Calculated properties

We ran vdW-DF-C09 on Si2Ge2C (Cm) and found that its calculated bandgap energy is 0.00 eV. We ran PBEsol+D3(BJ) on Al2S3 (P-3m1) and found that its calculated bandgap energy is 0.95 eV. Experimentally, Al2S3 (P61) has a band gap of 4.1 eV. When ordered Si0.5Ge0.125Sn0.375 (Cm) (+1.2% biaxial strain in the (001) plane) is calculated with DFT-PBE, the calculated bandgap energy is 0.00 eV. We ran DFT-PBEsol on ordered In0.8Al0.2As (Cm) (+1.5% uniaxial strain along [010]) and found that its calculated bandgap energy is 0.00 eV. We ran HSE06@PBE on InGaSSe (R3m) (+1.6% biaxial strain in the (0001) plane, other dimensions held) and found that its calculated bandgap energy is 0.98 eV. We ran DFT-PBEsol on ZnBi2PbO6 (R3) and found that its calculated bandgap energy is 1.74 eV. We ran DFT-r2SCAN on tin nitride (P31c) (+2.4% uniaxial strain along [1-100], other dimensions held) and found that its calculated bandgap energy is 0.49 eV. In the lab, unstrained Sn3N4 (γ, spinel, Fd-3m) shows a band gap of 1.55 eV. We ran DFT-HSE06 on MgGeO3 (R32) and found that its calculated bandgap energy is 4.81 eV. In experiments on MgGeO3 (Pbca), the optical gap is 5.68 eV (polycrystal, 295 K, diffuse reflectance). When CaPdCl6 (R-3) is calculated with PW91, the calculated bandgap energy is 1.13 eV. When LaLuTaNbO8 (P2) (+1% biaxial strain in the (010) plane) is calculated with PBE0@PBE, the calculated bandgap energy is 6.23 eV. When Sn2AsF (Pmn2_1) is calculated with BLYP, the calculated bandgap energy is 0.37 eV. We ran DFT-PBE on rutile-type nickel fluoride (remark: not the ground state) and found that its calculated bandgap energy is 0.77 eV. In the lab, NiF2 (P42/mnm) shows a band gap of 9.0 eV. When CsCl-type MnZn (-0.8% biaxial strain in the (001) plane) is calculated with PW91, the calculated bandgap energy is 0.00 eV. We ran PBE0 on Sc3BN4 (R-3m) and found that its calculated bandgap energy is 1.75 eV. We ran WC on CuGe3Te4 (Cmmm) and found that its calculated bandgap energy is 0.00 eV. When LaAgO2 (P6_3/mmc) (at 5 GPa) is calculated with HSE06@PBE, the calculated bandgap energy is 4.33 eV. When Cu2Sc2S3Se (C2) (-3% uniaxial strain along [100], other dimensions held) is calculated with PBE0, the calculated bandgap energy is 2.84 eV. When hexagonal gallium nitride (-1% uniaxial strain along [1-100]) is calculated with PBE0@PBE, the calculated bandgap energy is 3.85 eV. Experimentally, unstrained GaN (P63mc) has a band gap of 3.4 eV (bulk). When Zr2TiCrN4 (P2/m) is calculated with HSEsol, the calculated bandgap energy is 0.00 eV. We ran PBE0 on tungsten disulfide (P6_3/mmc) (on the lattice of WSe2) and found that its calculated bandgap energy is 1.86 eV. Experimentally, unstrained WS2 (P63/mmc) has a band gap of 1.49 eV (scanning tunnelling spectroscopy). We ran HSE06@PBE on W3MoS2Se6 (P3m1) (+2.4% uniaxial strain along [11-20]) and found that its calculated bandgap energy is 1.05 eV. We ran HSE06@PBE on ordered Mg0.5Zn0.5O (Pmn2_1) (+1% biaxial strain in the (001) plane) and found that its calculated bandgap energy is 3.50 eV. Experimentally, Mg0.5Zn0.5O (alloy, P63mc) has a band gap of 4.5 eV (film). When Zr6FeTe2 (P-62m) (+1.5% shear strain between [0001] and [11-20]) is calculated with DFT-PBEsol, the calculated bandgap energy is 0.00 eV. We ran optB88-vdW on AuGaTe2 (P3m1) and found that its calculated bandgap energy is 0.00 eV.